Computed values

[PBEsol] AgMn3N (space group C222): lattice constant a = 5.521 Å, lattice constant b = 5.523 Å, lattice constant c = 3.786 Å
[PBE] WZrGe2Si2 (space group Amm2): lattice constant a = 4.750 Å, lattice constant b = 4.762 Å, lattice constant c = 8.437 Å, density = 8.291 g/cm³, mean distance to the nearest neighbour = 2.746 Å, shortest distance between two atoms = 2.731 Å
[PBEsol] NiAs-type PtSn (space group P63/mmc), Ga substituting for Pt, 1 in 16: lattice constant a = 4.158 Å, lattice constant c = 5.395 Å, mean distance from the doped site to its 8 nearest neighbours = 2.779 Å, change in volume per atom = 0.799 %
[PBE] Al2Ba3Si2 (space group Immm): lattice constant a = 4.306 Å, lattice constant b = 5.108 Å, lattice constant c = 20.05 Å, density = 3.932 g/cm³, mean distance to the nearest neighbour = 2.969 Å, shortest distance between two atoms = 2.553 Å; vs observed: a = 4.204, b = 5.081, c = 19.57 Å (diffraction, on the paper's own axes)
[r2SCAN] Hg3STe2 (space group P3m1): lattice constant a = 4.505 Å, lattice constant c = 11.04 Å, density = 7.606 g/cm³, mean distance to the nearest neighbour = 2.707 Å, mean distance from Hg to its 4 nearest neighbours = 2.764 Å
[PBE+D3(BJ)] Mo2W2SSe7 (space group P3m1), vanadium substituting for W (site 2 of 2), 1-in-6 replacement: lattice constant a = 3.267 Å, lattice constant c = 25.15 Å, mean distance from the doped site to its 6 nearest neighbours = 2.479 Å, change in volume per atom = -0.576 %
[PBE] B3 aluminum antimonide: lattice constant a = 6.232 Å, density = 4.082 g/cm³, mean distance to the nearest neighbour = 2.698 Å, shortest distance between two atoms = 2.698 Å; vs observed: a = 6.136 Å (sphalerite, 298 K), density = 4.26 g/cm³ (cubic, 298 K)
[PBE] SnRuSr2O6 (space group I4/m): lattice constant a = 5.676 Å, lattice constant c = 8.195 Å, density = 6.177 g/cm³, mean distance to the nearest neighbour = 2.132 Å, mean distance from Sr to its 8 nearest neighbours = 2.705 Å